EAM (force field) run on Pt₂TaTi₅ (#115), using the TaTi₅Fe₂ cell parameters finished: single-crystal elastic constant C44 = 16.93 GPa, VRH Poisson's ratio = 0.400, polycrystalline longitudinal sound velocity = 4.755 km s⁻¹, transverse acoustic velocity vT in polycrystalline form = 1.944 km s⁻¹, ΘD (elastic) = 258.4 K
rMS-RPBEl run on C₂Si₂Ta₃Ti (#156) finished: average volume per atom = 13.5 A^3/atom
optB88-vdW run on BaFePdP2 (F222) finished: net spin moment = 0.00 μB per atom
WC run on Al₅CoPd₄ (#123) finished: electronic density of states near the Fermi level (within about 0.2 eV) = 0.349 states/eV per atom, spin polarization near the Fermi level = 0.53 %, maximum local spin moment = 0.633 Bohr magnetons
r²SCAN run on SSeTeZn₃ (#44), ε = +3% along [010], all other strain components zero finished: electron effective mass = 0.14 m_e
HSE06 run on AgCu₂S₈Sn₃ (#166) finished: theoretical band gap Eg = 0.00 eV
rVV10 run on rock salt tantalum monocarbide, +1.6% biaxial strain parallel to (001) finished: average volume per atom = 11.7 A^3/atom [experiment: unstrained TaC (Fm-3m): volume = 11.04 Å³/atom (diffraction)]
r²SCAN run on hafnium mononitride (HfN) (#194), initial structure: NiAs type finished: transverse acoustic velocity vT in polycrystalline form = 3.241 km s⁻¹, ΘD (elastic) = 468.3 K [experiment: HfN (B1, Fm-3m): Debye temperature = 421 K (calorimetric, computed per mole of metal atoms only, low-temperature specific heat)]
SevenNet-0 (machine-learned potential) run on Co₃FeMnNi₃ (#12) finished: formation energy per atom = -0.01 eV/atom
PET-OMat-S (machine-learned potential) run on cubic Laves phase uranium dialuminide, [001] axis strained uniaxially by +2.4% finished: lowest zone-centre optic mode frequency (negative when imaginary) = 45.03 1/cm
BEEF-vdW run on CdPb₂SnTe₄ (#74), Imma-ordered, unlike-pair fraction 62% (remark: doubtful: it includes the strain energy of another functional's geometry) finished: energy relative to the ordered Cmmm structure = -8.591 meV/atom
r²SCAN run on In2Al4AsPSb4 (Cm), +2.25% shear strain between [001] and [010] finished: energy relative to the unstrained structure = 1.497 meV/atom, shear component of the stress tensor = 0.745 GPa